Calculated properties

alpha-SnS; DFT (PBE) (remark: doubtful); calculated E_g (direct): 1.065 eV; vs lab value: smallest direct gap 1.3 eV (orthorhombic)
Zn2CdSeTe2 (#8), (010) plane strained biaxially by -1.2%; DFT (PBEsol); calculated E_g (direct): 0.834 eV
Pb2SSe (#123); r2SCAN meta-GGA; calculated E_g (direct): 0.557 eV; vs lab value: PbS0.5Se0.5 (alloy, Fm-3m): band gap 0.33 eV (300 K)
CdCs2Te2O6 (#166); HSE06@PBE; calculated E_g (direct): 4.918 eV
Ti2HfSiO8 (#6); HSE06 hybrid DFT; calculated E_g (direct): 3.342 eV
TiSiO4 (F-43m); PBEsol+U; calculated E_g (direct): 4.549 eV
ZnSn3O4, 2D slab, strained +1.5% along both in-plane axes; HSE06@PBE; calculated E_g (direct): 3.576 eV
Cd6S5Se (Cm), +3% biaxial strain in the (001) plane; HSE06@PBE; calculated E_g (direct): 1.774 eV
TiZrSrBaO6 (#216); r2SCAN meta-GGA; calculated E_g (direct): 2.889 eV
AlInP2 (#115), +2% uniaxial deformation along [001], cell otherwise fixed; GW (G0W0 from PBEsol); calculated E_g (direct): 2.293 eV; vs lab value: In0.5Al0.5P (zincblende random alloy, F-43m): smallest direct gap 2.6 eV (film, low-temperature optical absorption)
Mg2TeS (#115); HSE06 hybrid DFT; calculated E_g (direct): 2.558 eV
buetschliite (CaK2C2O6), (10-10) plane strained biaxially by -1%; PBE0@PBE; calculated E_g (direct): 7.329 eV
SnHfSi2O8 (#119); HSE06 hybrid DFT; calculated E_g (direct): 4.383 eV
BiSrO2I (#63), (010) in-plane biaxial strain of +1%, no out-of-plane cell relaxation; DFT (PBE); calculated E_g (direct): 3.157 eV
HfSc2SrO6 (#155); DFT (PBEsol); calculated E_g (direct): 2.849 eV
ZnMg5O6 (#12), (001) plane strained biaxially by -3%; PBE+D3(BJ); calculated E_g (direct): 3.974 eV
α-GaN, (11-20) plane strained biaxially by -1.5%; DFT (PBEsol); calculated E_g (direct): 1.993 eV; vs lab value: unstrained GaN (2H, P63mc): band gap 3.4 eV
GaInO3 (#161), (11-20) plane strained biaxially by -3%; DFT (PBE); calculated E_g (direct): 1.701 eV; vs lab value: unstrained GaInO3 (β-Ga2O3 type, C2/m): band gap 3.3 eV (approximate)
ZrSi3O8 (#12); HSE06@PBE; calculated E_g (direct): 5.118 eV
Pt2SnTe6, 2D slab; DFT (PBE); calculated E_g (direct): 0.708 eV
Sr2HfSnO6 (I4/m); RPBE; calculated E_g (direct): 3.579 eV
InY4N5 (#166), lattice fixed to that of Sc4InN5; PBEsol0; calculated E_g (direct): 2.251 eV
Mn2La2O3Se2 (#139), uniaxial strain ε = -1% along [100]; DFT (PBEsol) (remark: doubtful: the gap is so narrow that the bands may be crossed or inverted); calculated E_g (direct): 0.261 eV
ZnO (#186); HSE06@PBE; calculated E_g (direct): 2.380 eV; vs lab value: ZnO (wurtzite, P63mc): band gap 3.4 eV (300 K)